{"formula": "HfMnW", "sg": "Imma", "xc": "PBE", "atomic volume [Å³ per atom]": 16.3}
{"formula": "HfVMn", "sg": "Imma", "case": "uniaxial [001] strain of -1%", "xc": "PET-OMat-S (machine-learned potential)", "atomic volume [Å³ per atom]": 15.2}
{"formula": "α-calcium fluoride", "xc": "PBEsol+D3(BJ)", "atomic volume [Å³ per atom]": 13.1, "measured": "volume = 13.58 Å³/atom (diffraction)"}
{"formula": "In6GaP5As2", "sg": "I4mm", "case": "+0.8% (001) biaxial strain", "xc": "PBEsol", "atomic volume [Å³ per atom]": 20.7}
{"formula": "Mg5CuO6", "sg": "Cm", "xc": "SevenNet-0 (machine-learned potential)", "atomic volume [Å³ per atom]": 11.4}
{"formula": "ordered Sn0.5Si0.5O2", "sg": "Cmmm", "case": "uniaxial [100] strain of -1%", "xc": "r2SCAN", "atomic volume [Å³ per atom]": 9.8}
{"formula": "YLuAl6O12", "sg": "P1", "xc": "r2SCAN", "atomic volume [Å³ per atom]": 10.9}
{"formula": "Nd2V2O7", "sg": "Fd-3m", "case": "+3% (001) biaxial strain", "xc": "PET-OMat-S (machine-learned potential)", "atomic volume [Å³ per atom]": 13.0}
{"formula": "Ba2CaB2O6", "sg": "C2/m", "case": "-3% (001) biaxial strain", "xc": "PET-OMAD-S (machine-learned potential)", "atomic volume [Å³ per atom]": 13.3, "measured": "unstrained Ba2CaB2O6 (C2/m): volume = 13.76 Å³/atom (diffraction)"}
{"formula": "bromide of Millon's base (Hg2NBr)", "sg": "R3m", "case": "P = 2 GPa", "xc": "PET-OMat-S+D3(BJ) (machine-learned potential)", "atomic volume [Å³ per atom]": 23.1}
{"formula": "ordered Hg0.5Zn0.5S", "sg": "R3m", "xc": "PET-OMAD-S (machine-learned potential)", "atomic volume [Å³ per atom]": 22.1}
{"formula": "BiSbSe3", "sg": "Immm", "xc": "PBE", "atomic volume [Å³ per atom]": 27.7}
{"formula": "SnSi3C2Ge2", "sg": "Pmm2", "case": "+2% biaxial strain in the (001) plane", "xc": "MACE-MPA-0 (machine-learned potential)", "remark": "doubtful: it relaxed to a cell whose proportions differ from the given one's by over 8%", "atomic volume [Å³ per atom]": 16.9}
{"formula": "zinc-blende SiGe", "sg": "F-43m", "xc": "GFN1-xTB (tight binding)", "atomic volume [Å³ per atom]": 23.1}
{"formula": "VCuCl2F", "sg": "C2/m", "case": "at 6 GPa", "xc": "PBEsol", "remark": "doubtful: it relaxed to a cell whose proportions differ from the given one's by over 8%", "atomic volume [Å³ per atom]": 15.4}
{"formula": "TiY2Ge2", "sg": "P4/mbm", "xc": "PET-OMat-S (machine-learned potential)", "atomic volume [Å³ per atom]": 21.9}
{"formula": "Ni4ZnO5", "sg": "Immm", "xc": "PBE", "atomic volume [Å³ per atom]": 9.6}
{"formula": "Si2GeSn", "sg": "R3m", "case": "+0.8% uniaxial strain along [1-100]", "xc": "r2SCAN", "atomic volume [Å³ per atom]": 24.3}
{"formula": "ordered In0.5Ga0.5AlS3", "sg": "R3", "xc": "PBE", "atomic volume [Å³ per atom]": 19.1}
{"formula": "PbSiCl6", "sg": "C2", "xc": "PBE+D3(BJ)", "atomic volume [Å³ per atom]": 28.0}
{"formula": "Ru5Cu2Al3", "sg": "P2/m", "case": "P = 20 GPa", "xc": "PET-OMat-S (machine-learned potential)", "atomic volume [Å³ per atom]": 12.2}
{"formula": "MnCoV4O12", "sg": "C2", "xc": "PBE+U", "atomic volume [Å³ per atom]": 14.5}
{"formula": "Li2ScTaCo4", "sg": "R-3m", "xc": "PBE", "atomic volume [Å³ per atom]": 12.8}
{"formula": "iron digermanide (FeGe2)", "sg": "Fmmm", "xc": "MACE-MPA-0 (machine-learned potential)", "atomic volume [Å³ per atom]": 14.6}